Calculated properties

According to r2SCAN+D3(BJ)-ATM, Cs3Rb2AuSb2 (R-3m, no. 166) has a volume of 42.4 Å³ per atom.

At the r²SCAN level, AgLi2LaP2 (P-3m1, no. 164) (-3% strain applied along the [0001] axis) shows a volume of 17.9 Å³ per atom.

At the LDA level, Cd3Zn2Se2Te3 (Imm2, no. 44) shows a volume of 28.5 Å³ per atom.

According to PET-MAD-S 1.6 (machine-learned potential), TlGaCl2F4 (C2/m) has a volume of 16.2 Å³ per atom.

According to PET-MAD-S 1.6+D3(BJ) (machine-learned potential), LaH2I (P-3m1) has a volume of 20.8 Å³ per atom.

According to r²SCAN, MgCd2HgSe4 (Amm2, no. 38) has a volume of 28.4 Å³ per atom.

At the SG4 level, Zr3Mo3N4 (R32, no. 155) shows a volume of 12.4 Å³ per atom.

According to Stillinger-Weber (force field), Zn2STe (P3m1, no. 156) (+3% strain applied along the [0001] axis) has a volume of 24.7 Å³ per atom.

According to OFR2, ScZrGe2As2 (P4mm, no. 99) has a volume of 18.8 Å³ per atom.

According to PET-MAD-S 1.6 (machine-learned potential), LaY2Cd (P4/mmm, no. 123) has a volume of 30.9 Å³ per atom.

At the LDA level, CdPbSSe (P-6m2) shows a volume of 23.4 Å³ per atom.

At the PET-OMat-S+D3(BJ) (machine-learned potential) level, YTiBr2Cl4 (P1, no. 1) shows a volume of 28.0 Å³ per atom.

According to r²SCAN, KNbS3 (Amm2) (remark: doubtful: it relaxed to a cell whose proportions differ from the given one's by over 8%) has a volume of 25.2 Å³ per atom.

At the MACE-MPA-0 (machine-learned potential) level, Heusler ZrNi2Al shows a volume of 14.4 Å³ per atom.

According to GGA-PBEsol, NbRuMo2 (P4/mmm) has a volume of 15.3 Å³ per atom.

At the HSE06 level, TaRhNi4 (F-43m, no. 216) (biaxial ε∥ = -0.75%, (001) plane) shows a volume of 11.8 Å³ per atom.

At the WC level, NaCdTeI (R3m, no. 160) shows a volume of 31.2 Å³ per atom.

At the optB86b-vdW level, 2H-BaNiO3 (P63/mmc) (+0.75% biaxial strain in the (10-10) plane) shows a volume of 13.2 Å³ per atom. In experiments on unstrained BaNiO3 (P63/mmc), the volume is 13.20 Å³/atom (diffraction).

At the optB86b-vdW level, Co2C (Pnnm) shows a volume of 9.0 Å³ per atom. When Co2C (Pnnm) is measured, the volume is 9.38 Å³/atom (diffraction).

According to HISS+SOC, Ta2Ni (P4/nmm) has a volume of 15.6 Å³ per atom. In experiments on Ta2Ni (I4/mcm), the volume is 15.69 Å³/atom (diffraction).

According to PET-OMat-S (machine-learned potential), CaMg6La (P-6m2) has a volume of 27.1 Å³ per atom.

At the PET-MAD-S 1.6 (machine-learned potential) level, SnSi7 (I-42m) shows a volume of 21.7 Å³ per atom.

At the r²SCAN level, MgCdSnSe3 (Cm, no. 8) shows a volume of 23.7 Å³ per atom.

According to GGA-PBEsol, ScRh2CuB (P4/mmm, no. 123) has a volume of 13.2 Å³ per atom.

According to r2SCAN+rVV10, BaNi2Si (R-3m) has a volume of 19.4 Å³ per atom.

According to GGA-PBEsol, K2LiAgThO4 (Cm, no. 8) has a volume of 16.5 Å³ per atom.

At the TM level, LaAlF6 (Fm-3m, no. 225) shows a volume of 17.7 Å³ per atom.

According to r2SCAN+rVV10, V2PdN (R-3m, no. 166) has a volume of 11.6 Å³ per atom.

According to EAM (force field), Mg3Pd6Ag2Au (C2/m, no. 12) (biaxial ε∥ = +0.8%, (001) plane) (remark: doubtful: it relaxed to a cell whose proportions differ from the given one's by over 8%) has a volume of 16.8 Å³ per atom.

At the LDA level, NiMoP2 (P6_3/mmc, no. 194) shows a volume of 12.9 Å³ per atom.

According to PET-OMAD-S (machine-learned potential), TaTi3Au2 (Amm2, no. 38) has a volume of 16.6 Å³ per atom.

According to vdW-DF3-opt1, Al2NP (P3m1, no. 156) has a volume of 15.2 Å³ per atom.